We ran DFT (r2SCAN) on the point defect v_Si^{×} (site 1 of 7) in Sn2Ge3Si7 [Pm] (24-atom host supercell, chemical potentials taken from the elemental phases) (remark: doubtful) and found that its formation energy is 2.2 eV.
When K substituting for Rb in RbBS3 [P21/c] (1 in 8) is calculated with r2SCANh, the calculated widest gap near the Fermi level is 3.419 eV and the calculated gap between filled and empty levels is 3.419 eV.
When yttrium lanthanum oxide (Y3LaO6) [R-3] is calculated with LAK, the mean electron effective mass is 0.50 electron masses.
When calcium bismuth oxide (Ca10Bi4O3) [I4/mmm] is calculated with DFT (PBEsol), the density of states within about 0.4 eV of the Fermi level is 0.500 states/eV per atom.
When the (001) surface of TiTaSb [I4/mmm] (21.4 Å film) is calculated with r2SCAN+SOC, the work function is 3.5 eV.
When undoped Sr3V2O8 (R-3m) is measured, the band gap is 3.45 eV (powder, 295 K, UV-visible diffuse reflectance). When Ti substituting for Sr (10-fold site) in Sr3V2O8 [R-3m] (1 in 6) is calculated with DD-r2SCANH (remark: doubtful), the calculated widest gap near the Fermi level is 3.559 eV.
We ran DFT-LDA on the point defect v_Te^{×} (site 2 of 4) in a sheet of ordered W0.25Mo0.75SeTe (72 atoms per supercell) (remark: doubtful) and found that its electron affinity is 4.8 eV.
We ran r2SCAN+D3(BJ) on niobium selenide (Nb5Se2) [I4/mmm] and found that its density of states within about 0.4 eV of the Fermi level is 0.680 states/eV per atom.
When a neutral Ni-on-Pt antisite in HfPtNiZn [I-4m2] (32-atom cell, from the pure elements) is calculated with DFT (r2SCAN), the formation energy is 1.4 eV.
We ran hybrid DFT (HSE06) on the (10-10) surface of BaPdAg2 [R-3m] (8.0 Å film) (remark: doubtful: it includes the strain energy of another functional's geometry) and found that its surface energy is 0.6 J/m².
When Sb substituting for Se (site 3 of 4) in W3VSe8 [P-6m2] (1 in 24) is calculated with rev-vdW-DF2, the substitution energy is 2.1 eV.
When the point defect Nb_Ta^{×} in Ta-Nb-Sn compound TaNbSn [I4mm] (27 atoms per supercell) is calculated with BLYP, the density of states within about 0.4 eV of the Fermi level is 0.530 states/eV per atom.